Simulation summary

NaCl-type terbium monotelluride; r2SCAN+rVV10; heat of formation -1.6 eV atom⁻¹ [lab value: formation enthalpy = -340 kJ/mol (powder, 298 K, EMF of concentration cells)]
Eu5Au11In4 [I4]; GGA-PBE; max. atomic moment 6.71 Bohr magnetons; μ_0M_s 0.17 T; Fermi-level spin polarization magnitude 8 %; FM stabilisation energy against the most favourable competing order -1 meV per magnetic atom
monoclinic U3BN3 [P2/m]; r²SCAN; max. atomic moment 1.55 Bohr magnetons; μ_0M_s 0.00 T; Fermi-level spin polarization magnitude 0.0 %; FM stabilisation energy against the most favourable competing order -23 meV per magnetic atom
orthorhombic BiCaNa [Pnma]; HSE; calculated band-gap energy 0.9 eV
tetragonal V2La2O3S2 [I4/mmm]; r²SCAN; atomic volume 16 Å³ per atom
trigonal HfP2S2 [P-3m1]; r2SCAN+rVV10; density 4.67 g/cm3; decomposition energy ΔEd (compound minus competing phases) 83 meV atom⁻¹; cohesive energy (E_coh) 4.99 eV atom⁻¹
tetragonal Rb3OCl [I4/mcm]; HSE; calculated min. direct gap 1.86 eV; density 3.24 g/cm3; decomposition energy ΔEd (compound minus competing phases) 19 meV atom⁻¹
rock-salt yttrium arsenide [Fm-3m]; HSE; atomic volume 25 Å³ per atom [lab value: volume = 24.21 Å³/atom (diffraction)]
CsCH3 [P63mc], start: HSE06; derived from G0W0 from HSE06; Eg(G0W0) − Eg(HSE06) 1.57 eV
anhydrite-type sodium perchlorate; DD-r2SCANH; calculated band-gap energy 11.2 eV
pyrite-type manganese diselenide; r2SCAN+rVV10; atomic volume 21 Å³ per atom [lab value: volume = 22.02 Å³/atom (diffraction)]
hexagonal Ag2La [P6/mmm]; r²SCAN; magnetization M 0.0 μB per atom
tetragonal Cu3Tl2O4 [I4/mmm], element: Tl; PET-MAD, harmonic (on a structure that the potential relaxed and DFT didn't); wavenumber of the lowest-lying q = 0 optical phonon computed with an ML potential (negative for an unstable mode) -34 cm-1; highest Γ-point phonon frequency without LO-TO splitting (machine-learning potential) 590 cm-1; phonon ω_min over cell-doubling q (ML potential, < 0 if imaginary) 8 cm-1; MLIP minimum phonon frequency ω_min (negative if imaginary, otherwise 0) -34 cm-1; upper limit of the phonon spectrum predicted by an ML potential 599 cm-1
triclinic V3Na5O8 [P1]; r2SCAN+rVV10; magnetization M 0.2 μB per atom
triclinic zirconium dibromide [P-1]; r2SCAN+rVV10; max. atomic moment 0.22 Bohr magnetons; μ_0M_s 0.00 T; FM stabilisation energy against the most favourable competing order -47 meV per magnetic atom
cubic lead(II) oxide [P213]; r2SCAN+rVV10; density 9.76 g/cm3; decomposition energy ΔEd (compound minus competing phases) 52 meV atom⁻¹; cohesive energy (E_coh) 4.19 eV atom⁻¹ [lab value: PbO (phase not stated): cohesive energy = 662 kJ/mol (heats of formation); PbO (red, P4/nmm): density = 9350 kg/m³ (298 K)]